Simulation summary

In the lab, Pt2CdZn (P4/mmm) shows a = 2.9, c = 7.24 Å (Guinier powder diffraction). Calculations on Pt<sub>2</sub>CdZn (space group P4/mmm, No. 123) with PBEsol yield a lattice constant a of 2.902 Å and a lattice constant c of 7.249 Å. Calculations on an anatase cell of 8 TiO<sub>2</sub> units in which strontium replaces 1 of the titanium atoms and 1 oxygen atom is missing (most favorable arrangement found, P1 symmetry, no external stress, a ≤ b in the ideal anatase frame) with LDA (remark: not checked against measurements; the anatase cell is probably only metastable; the anatase cell is partly reconstructed) yield a lattice constant a of 3.576 Å, a lattice constant b of 3.756 Å, a lattice constant c of 10.393 Å, a volume per formula unit of 34.60 Å³ and a largest deviation of a cell angle from 90° of 6.0 degrees. With LDA, we obtain for GaN:Sc (41.7 cat%), layered hexagonal structure with the layers fixed flat (no applied stress, one SQS realization with cell contents Ga<sub>28</sub>Sc<sub>20</sub>N<sub>48</sub>) a lattice constant a of 3.459 Å and a lattice constant c of 4.457 Å. Calculations on a rutile cell of 16 TiO<sub>2</sub> formula units with 2 Ti replaced with Al and 1 O atom removed (lowest arrangement found, (001) film at -2% biaxial strain, space group Fmm2, the ideal rutile cell's axes a ≤ b) with r²SCAN+rVV10 (remark: not checked against measurements; the rutile cell can't hold a distortion that may lower it) yield a lattice constant a of 4.477 Å, a lattice constant b of 4.477 Å, a lattice constant c of 2.981 Å, a volume per formula unit of 29.87 Å³ and a largest deviation of a cell angle from 90° of 1.1 degrees. With LDA, we obtain for polar orthorhombic (Pca21) ZrO2 with Sn on 3.12% of the cation sites and uncompensated vacancies on 3.12% of the O sites (stress-free, one quasi-random Zr31SnO62 cell) (remark: not checked against measurements) a lattice constant a of 5.222 Å, a lattice constant b of 5.010 Å and a lattice constant c of 5.037 Å. Calculations on wurtzite AlN with 27.1% Sc on the cation sublattice ((0001) film, biaxial strain ε = +1%, one quasi-random cation arrangement in an Al<sub>35</sub>Sc<sub>13</sub>N<sub>48</sub> cell) with PBEsol (remark: not checked against measurements) yield a lattice constant a of 3.267 Å and a lattice constant c of 4.934 Å. With PBEsol, we obtain for polar orthorhombic (Pca21) HfO2 with Zr on 25% of the cation sites, with the dopants filling adjacent cation planes in turn, normal to the polar phase's b axis (stress-free, Hf24Zr8O64 cell) a lattice constant a of 5.235 Å, a lattice constant b of 5.026 Å and a lattice constant c of 5.049 Å. With r²SCAN+rVV10, we obtain for Al<sub>0.75</sub>Sc<sub>0.25</sub>N:B (8.33 cat%), layered hexagonal structure with the layers fixed flat (no applied stress, one SQS realization with cell contents Al<sub>32</sub>Sc<sub>12</sub>B<sub>4</sub>N<sub>48</sub>) (remark: not checked against measurements) a lattice constant a of 3.348 Å and a lattice constant c of 4.344 Å. Calculations on Hf-substituted perovskite SrTiO<sub>3</sub> (1 Hf on Ti sites per 4 formula units) (coherent (111) film in the P1 phase at +2% in-plane strain, pseudocubic frame with a ≤ b ≤ c) with r²SCAN+rVV10 (remark: not checked against measurements; for one orientation of the dopants) yield a lattice constant a of 3.973 Å, a lattice constant b of 3.977 Å, a lattice constant c of 3.999 Å, a volume per formula unit of 63.16 Å³, a mean bond angle at the anions that join octahedra of 167.2 degrees and a largest deviation of a cell angle from 90° of 1.4 degrees. Calculations on wz-Al<sub>0.67</sub>Sc<sub>0.33</sub>N containing substitutional C and O at anion-site fractions of 4.17% and 4.17%, respectively (no applied stress, one SQS realization with cell contents Al<sub>32</sub>Sc<sub>16</sub>C<sub>2</sub>N<sub>44</sub>O<sub>2</sub>) with r²SCAN+rVV10 (remark: not checked against measurements) yield a lattice constant a of 3.275 Å and a lattice constant c of 4.958 Å. Calculations on hexagonal wurtzite ZnS (variable-cell relaxation to zero stress) with LDA yield a lattice constant a of 3.738 Å and a lattice constant c of 6.144 Å. In the lab, RhSi (P213) shows a = 4.686 Å (four-circle X-ray diffraction). Calculations on B20 rhodium silicide (space group P2<sub>1</sub>3, No. 198) with RPBE yield a lattice constant a of 4.742 Å.